Computed values

* Ni2Sc3Si4 (C2/m): DFT-r2SCAN unscreened plasma energy of free electrons 3.10 eV, least unscreened plasma energy over polarisations 2.19 eV, lowest plasmon 17.12 eV, sunlight absorbed by an opaque piece 48 %, daylight through a 10 nm film 26 %, width of hyperbolic range 0.00 eV
* Y2Rh3Ga5 (Ibam): DFT-r2SCAN unscreened plasma energy of free electrons 2.52 eV, least unscreened plasma energy over polarisations 2.30 eV, lowest plasmon 14.74 eV, plasmonic quality −ε1/ε2 at 633 nm 0.01, sunlight absorbed by an opaque piece 47 %, daylight through a 10 nm film 30 %
* AlInSr (C2/m): DFT-r2SCAN unscreened plasma energy of free electrons 2.68 eV, least unscreened plasma energy over polarisations 2.07 eV, lowest plasmon 11.44 eV, sunlight absorbed by an opaque piece 42 %, daylight through a 10 nm film 14 %, width of hyperbolic range 0.00 eV
* Hf4PS5 (C2/m): DFT-r2SCAN unscreened plasma energy of free electrons 3.27 eV, least unscreened plasma energy over polarisations 1.94 eV, lowest plasmon 1.27 eV, width of clear window above plasmon 0.06 eV, sunlight absorbed by an opaque piece 58 %, daylight through a 10 nm film 43 %
* Ga3La2Pd4Sc (P-4m2): DFT-r2SCAN unscreened plasma energy of free electrons 3.58 eV, least unscreened plasma energy over polarisations 1.76 eV, lowest plasmon 11.66 eV, plasmonic quality −ε1/ε2 at 633 nm 0.25, sunlight absorbed by an opaque piece 40 %, daylight through a 10 nm film 34 %
* La2MgRu (Cmcm): r²SCAN+rVV10 unscreened plasma energy of free electrons 2.66 eV, least unscreened plasma energy over polarisations 2.33 eV, lowest plasmon 11.52 eV, sunlight absorbed by an opaque piece 43 %, daylight through a 10 nm film 24 %, width of hyperbolic range 0.00 eV
* Ti3PdN (Pm-3m): DFT-r2SCAN unscreened plasma energy of free electrons 3.39 eV, lowest plasmon 13.36 eV, plasmonic quality −ε1/ε2 at 633 nm 0.05, sunlight absorbed by an opaque piece 46 %, daylight through a 10 nm film 21 %, mean interband ε2 from 800 to 2500 nm 26
* AgAu3Ga (P21/m): DFT-r2SCAN unscreened plasma energy of free electrons 7.03 eV, least unscreened plasma energy over polarisations 6.55 eV, plasmonic quality −ε1/ε2 at 633 nm 1.3, sunlight absorbed by an opaque piece 22 %, daylight through a 10 nm film 30 %, width of hyperbolic range 0.00 eV
* CaGeMg2 (P4/nmm): DFT-r2SCAN unscreened plasma energy of free electrons 3.23 eV, least unscreened plasma energy over polarisations 0.91 eV, lowest plasmon 12.29 eV, sunlight absorbed by an opaque piece 47 %, daylight through a 10 nm film 16 %, width of hyperbolic range 0.13 eV
* CaNi2Sn (P63/mmc): DFT-r2SCAN unscreened plasma energy of free electrons 5.23 eV, least unscreened plasma energy over polarisations 2.94 eV, lowest plasmon 12.62 eV, plasmonic quality −ε1/ε2 at 633 nm 0.15, sunlight absorbed by an opaque piece 43 %, daylight through a 10 nm film 38 %
* Ag5In6 (C2/m): DFT-r2SCAN unscreened plasma energy of free electrons 6.58 eV, least unscreened plasma energy over polarisations 6.12 eV, lowest plasmon 9.79 eV, plasmonic quality −ε1/ε2 at 633 nm 2.1, sunlight absorbed by an opaque piece 15 %, daylight through a 10 nm film 23 %
* InMgPdTi (P4mm): DFT-r2SCAN unscreened plasma energy of free electrons 4.39 eV, least unscreened plasma energy over polarisations 4.01 eV, lowest plasmon 12.39 eV, sunlight absorbed by an opaque piece 43 %, daylight through a 10 nm film 21 %, width of hyperbolic range 0.00 eV
* AgCu2La (Cmcm): DFT-r2SCAN unscreened plasma energy of free electrons 3.83 eV, least unscreened plasma energy over polarisations 3.58 eV, lowest plasmon 11.00 eV, plasmonic quality −ε1/ε2 at 633 nm 0.83, sunlight absorbed by an opaque piece 34 %, daylight through a 10 nm film 38 %
* Sr2IrO4 (I4/mmm): DFT-r2SCAN unscreened plasma energy of free electrons 2.68 eV, least unscreened plasma energy over polarisations 0.19 eV, lowest plasmon 1.48 eV, width of clear window above plasmon 0.93 eV, sunlight absorbed by an opaque piece 71 %, daylight through a 10 nm film 91 %
* Mn2RuAl (F-43m): DFT-r2SCAN unscreened plasma energy of free electrons 3.72 eV, lowest plasmon 17.72 eV, sunlight absorbed by an opaque piece 45 %, daylight through a 10 nm film 17 %, mean interband ε2 from 800 to 2500 nm 23
* ordered YSe0.2S0.8 (C2/m): DFT-r2SCAN unscreened plasma energy of free electrons 5.24 eV, least unscreened plasma energy over polarisations 4.51 eV, lowest plasmon 2.97 eV, width of clear window above plasmon 0.00 eV, plasmonic quality −ε1/ε2 at 633 nm 3.0, sunlight absorbed by an opaque piece 25 %
* In3MgPt4Sr2 (P-4m2): DFT-r2SCAN unscreened plasma energy of free electrons 4.61 eV, least unscreened plasma energy over polarisations 3.88 eV, lowest plasmon 10.73 eV, plasmonic quality −ε1/ε2 at 633 nm 0.81, sunlight absorbed by an opaque piece 33 %, daylight through a 10 nm film 39 %
* Cd3La4Li (I4/mmm): DFT-r2SCAN unscreened plasma energy of free electrons 3.20 eV, lowest plasmon 4.67 eV, width of clear window above plasmon 0.00 eV, plasmonic quality −ε1/ε2 at 633 nm 0.36, sunlight absorbed by an opaque piece 40 %, daylight through a 10 nm film 30 %
* AgCd3Pd2 (P4/mmm): DFT-r2SCAN unscreened plasma energy of free electrons 7.42 eV, least unscreened plasma energy over polarisations 6.93 eV, plasmonic quality −ε1/ε2 at 633 nm 1.8, sunlight absorbed by an opaque piece 24 %, daylight through a 10 nm film 49 %, width of hyperbolic range 0.00 eV
* NbPd2Au2 (C2/m): DFT-r2SCAN unscreened plasma energy of free electrons 3.43 eV, least unscreened plasma energy over polarisations 3.05 eV, lowest plasmon 21.68 eV, sunlight absorbed by an opaque piece 42 %, daylight through a 10 nm film 17 %, width of hyperbolic range 0.00 eV
* Er2InPd2 (P4/mbm): DFT-r2SCAN unscreened plasma energy of free electrons 3.79 eV, least unscreened plasma energy over polarisations 3.36 eV, lowest plasmon 13.33 eV, plasmonic quality −ε1/ε2 at 633 nm 0.23, sunlight absorbed by an opaque piece 39 %, daylight through a 10 nm film 32 %
* Ca2NiSn3 (Fmmm): DFT-r2SCAN unscreened plasma energy of free electrons 3.11 eV, least unscreened plasma energy over polarisations 2.82 eV, lowest plasmon 12.54 eV, plasmonic quality −ε1/ε2 at 633 nm 0.00, sunlight absorbed by an opaque piece 52 %, daylight through a 10 nm film 31 %
* Al9CaCu2 (I41/amd): DFT-r2SCAN unscreened plasma energy of free electrons 4.63 eV, least unscreened plasma energy over polarisations 3.92 eV, lowest plasmon 15.04 eV, plasmonic quality −ε1/ε2 at 633 nm 1.0, sunlight absorbed by an opaque piece 21 %, daylight through a 10 nm film 13 %
* NiPtCuGa (Pmmm): DFT-r2SCAN unscreened plasma energy of free electrons 4.15 eV, least unscreened plasma energy over polarisations 3.42 eV, lowest plasmon 17.14 eV, plasmonic quality −ε1/ε2 at 633 nm 0.35, sunlight absorbed by an opaque piece 36 %, daylight through a 10 nm film 22 %
* AcAg2 (P6/mmm): DFT-r2SCAN unscreened plasma energy of free electrons 5.08 eV, least unscreened plasma energy over polarisations 3.98 eV, lowest plasmon 11.10 eV, plasmonic quality −ε1/ε2 at 633 nm 1.8, sunlight absorbed by an opaque piece 28 %, daylight through a 10 nm film 46 %
* AgSi2Y2 (P4/mbm): DFT-r2SCAN unscreened plasma energy of free electrons 3.60 eV, least unscreened plasma energy over polarisations 3.29 eV, lowest plasmon 14.70 eV, sunlight absorbed by an opaque piece 52 %, daylight through a 10 nm film 32 %, width of hyperbolic range 0.00 eV
* Co2Fe3Y (P6/mmm): DFT-r2SCAN unscreened plasma energy of free electrons 4.52 eV, least unscreened plasma energy over polarisations 4.20 eV, lowest plasmon 8.26 eV, plasmonic quality −ε1/ε2 at 633 nm 0.07, sunlight absorbed by an opaque piece 39 %, daylight through a 10 nm film 21 %
* V (Pmma): DFT-r2SCAN unscreened plasma energy of free electrons 6.57 eV, least unscreened plasma energy over polarisations 5.76 eV, lowest plasmon 11.67 eV, sunlight absorbed by an opaque piece 34 %, daylight through a 10 nm film 16 %, width of hyperbolic range 0.00 eV; vs measured: V (Im-3m): plasma energy 5.16 eV (Drude fit by eye to infrared optical constants)
* Cu2LiNpP2 (P-3m1): DFT-r2SCAN unscreened plasma energy of free electrons 2.22 eV, least unscreened plasma energy over polarisations 1.80 eV, lowest plasmon 16.79 eV, sunlight absorbed by an opaque piece 57 %, daylight through a 10 nm film 30 %, width of hyperbolic range 0.00 eV
* In6Mg5Sr (Cmmm): DFT-r2SCAN unscreened plasma energy of free electrons 6.30 eV, least unscreened plasma energy over polarisations 5.93 eV, lowest plasmon 11.25 eV, plasmonic quality −ε1/ε2 at 633 nm 1.4, sunlight absorbed by an opaque piece 19 %, daylight through a 10 nm film 22 %
* Mg2Ni (I4/mmm): DFT-r2SCAN unscreened plasma energy of free electrons 6.13 eV, least unscreened plasma energy over polarisations 6.03 eV, lowest plasmon 12.66 eV, plasmonic quality −ε1/ε2 at 633 nm 0.21, sunlight absorbed by an opaque piece 34 %, daylight through a 10 nm film 24 %
* BaRh2Sn2 (Fddd): DFT-r2SCAN unscreened plasma energy of free electrons 2.69 eV, least unscreened plasma energy over polarisations 2.52 eV, lowest plasmon 11.35 eV, plasmonic quality −ε1/ε2 at 633 nm 0.00, sunlight absorbed by an opaque piece 51 %, daylight through a 10 nm film 41 %